[PBEsol] Cd3ZnS3Te in P3m1: bulk modulus = 56 GPa
[PBEsol] Ba4As2ClI in No. 10, Se_Cl center, 1 in 4: net spin moment of the cell = 0.996 μB, largest spin moment on one atom = 0.191 μB
[r2SCAN-L] NbCo4Ni in No. 216, neutral Ni_Co center, 24-atom cell, from the pure elements (remark: doubtful: it includes the strain energy of another functional's geometry): formation energy = -0.13 eV
[PET-OMAD-S (machine-learned potential)] TaW3Al12 in No. 71: highest zone-centre vibration of the computed cell = 406.0 cm⁻¹, energy of mixing from TaAl3 and WAl3 in the I4/mmm structure = -4.597 meV/atom
[HSE06] LaYAgCu in No. 216 (remark: doubtful: it includes the strain energy of another functional's geometry): formation energy = -0.22 eV per atom
[HISS+SOC] NbSiSe in No. 129, freestanding sheet, 3 layers: density of states within about 0.2 eV of the Fermi level = 0.287 states/eV per atom
[PBEsol] BeZn3Se4 in No. 160, Sb_Se center (site 4 of 4), 1 in 16: substitution energy = 2.63 eV
[PBEsol] Mg2Ir3Sb in No. 164, (10-10) face, 15.3 Å film: density of states within about 0.2 eV of the Fermi level = 0.378 states/eV per atom
[r²SCAN] PtPdAuGa in No. 99: volume = 15.4 Å³ per atom
[MS1] Au3Sn2Sb2 in C2/m: density of states within about 0.4 eV of the Fermi level = 0.409 states/eV per atom
[HISS] TeSe2, freestanding sheet: calculated widest gap near the Fermi level = 2.384 eV, calculated gap between filled and empty levels = 2.384 eV
[MGGAC] CsO4Br in No. 141, (001) face, 18.5 Å film: calculated band gap = 5.06 eV
[r2SCAN0+SOC] InGa3As3Sb in No. 156, Al_Ga center (next to 1 As and 3 Sb), 1 in 12: calculated widest gap near the Fermi level = 0.843 eV, calculated gap between filled and empty levels = 0.843 eV
[r2SCAN+SOC] Mg2Hf2Ti in No. 139, Li_Mg center, 1 in 10 (remark: doubtful: it includes the strain energy of another functional's geometry): substitution energy = 0.27 eV
[HSE06] Cs3F2Cl in P-3m1, (10-10) surface, 3.8 Å film: ionization potential = 6.12 eV
[r²SCAN] Fe9Ge in No. 12, (010) face, 7.9 Å film: mean distance to the nearest neighbour = 2.436 Å, distance between the film's outermost nuclei = 6.389 Å, shortest distance between two atoms = 2.401 Å
[mTASK] ZnTe in No. 166, freestanding sheet, 1 layer: ionization potential = 5.25 eV [measured: ZnTe (cubic): ionisation energy 5.76 eV (298 K, photoelectric threshold)]
[r2SCAN+D3(BJ)-ATM] Pd in No. 225, Re_Pd center, 1 in 27: substitution energy = -0.10 eV
[r2SCAN0] Rb2TeBr6 in No. 87, Se_Br center (1-fold site), 1 in 24: calculated widest gap near the Fermi level = 1.858 eV, net spin moment of the cell = 1 μB, largest spin moment on one atom = 0.244 μB [measured: undoped Rb2TeBr6 (Fm-3m): optical gap 2.07 eV (powder, UV-visible absorption edge)]
[evGW@r2SCAN] β-cristobalite SiO2 in No. 122: calculated widest gap near the Fermi level = 9.884 eV, calculated gap between filled and empty levels = 9.884 eV [measured: SiO2 (phase not stated): band gap 9.0 eV (indirect)]
[AM05] Bi2WO6 in No. 136, neutral Bi_W center, 36-atom cell, from the pure elements (remark: doubtful: it includes the strain energy of another functional's geometry): formation energy = 5.69 eV
[optB88-vdW] Ba3Ag2 in No. 148, Li_Ag center, 1 in 12: density of states within about 0.4 eV of the Fermi level = 0.894 states/eV per atom
[PBEsol] Mn3FeAl2B4 in No. 8: density = 5.882 g/cm³, mean distance to the nearest neighbour = 1.994 Å, lattice constant a = 5.760 Å, lattice constant b = 5.650 Å, lattice constant c = 5.700 Å, β of the conventional cell = 104.6 °
[PBEsol] Cu8Al, (100)-cut slab, about 8 Å thick ({110} on the underlying cubic axes), with Co for the outermost Cu: density of states within about 0.2 eV of the Fermi level = 1.129 states/eV per atom, spin polarisation near the Fermi level = -68.50 %, largest spin moment on one atom = 1.736 μB